First-principles data

r2SCAN predicts that the (11$\bar{2}$0) SnCdS$_2$ surface (space group P6$_3$mc, no. 186) (10.2 Å thick) has a calculated smallest direct gap of 1.812 eV. HSE06 predicts that AlInScN$_3$ (space group C2/c, no. 15) has a calculated smallest direct gap of 3.128 eV and a harmonic mean of the directional hole effective masses of 0.583 m0. SCAN+rVV10 predicts that the (001) α-cristobalite SiO$_2$ surface (12.3 Å thick) has a calculated smallest direct gap of 4.287 eV. Measurements on bulk SiO2 (P42/mnm) find an optical gap of 8.75 eV (single crystal, 290 K, optical absorption threshold). HISS predicts that the (100) SrAs surface (space group Immm, no. 71) (9.1 Å thick) has a calculated smallest direct gap of 1.106 eV. r2SCAN+D3(BJ) predicts that RbPS3 (space group Immm) has a calculated smallest direct gap of 2.042 eV. HSE06 gives the (10-10) surface of Cd2ZnS3 (space group P63mc) (10.4 Å film) a calculated smallest direct gap of 2.587 eV. HSE06 gives Rb2LiCoCl6 (space group P-3m1) a calculated smallest direct gap of 3.708 eV. SCAN+rVV10 gives the (010) GaO surface (space group Immm, no. 71) (7.9 Å thick) a calculated smallest direct gap of 2.396 eV. HSE06 gives an isolated sheet of ScGe$_2$Sb$_3$Te$_8$ (space group Cm, no. 8) (1 layer thick) a calculated smallest direct gap of 0.308 eV. r2SCAN predicts that the (001) surface of pyrite-type FeTe2 (space group Pa-3) (12.4 Å film) has a calculated smallest direct gap of 0.485 eV. r2SCAN+D3(BJ) gives a sheet of MgV2O2F8 (space group C2/m) (3 layers) a calculated smallest direct gap of 3.797 eV. sX-LDA predicts that GaRhSe$_3$ (space group P2$_1$/m, no. 11) (remark: doubtful: differences from other cells or methods may come from unequal k-meshes, smearings or other settings) has a calculated smallest direct gap of 1.514 eV. HSEsol predicts that Al5As3Sb2 (space group Cm) has a calculated smallest direct gap of 1.781 eV. HSE06 predicts that the (001) surface of LiCdBO3 (space group P-1) (11.0 Å film) has a calculated smallest direct gap of 4.652 eV. HSEsol predicts that Al$_5$InAs$_6$ (space group C2, no. 5) has a calculated smallest direct gap of 2.065 eV and a harmonic mean of the directional hole effective masses of 0.236 m0. HSE06 gives the (110) CuY$_2$O$_4$ surface (space group Cmce, no. 64) (9.8 Å thick) a calculated smallest direct gap of 1.094 eV.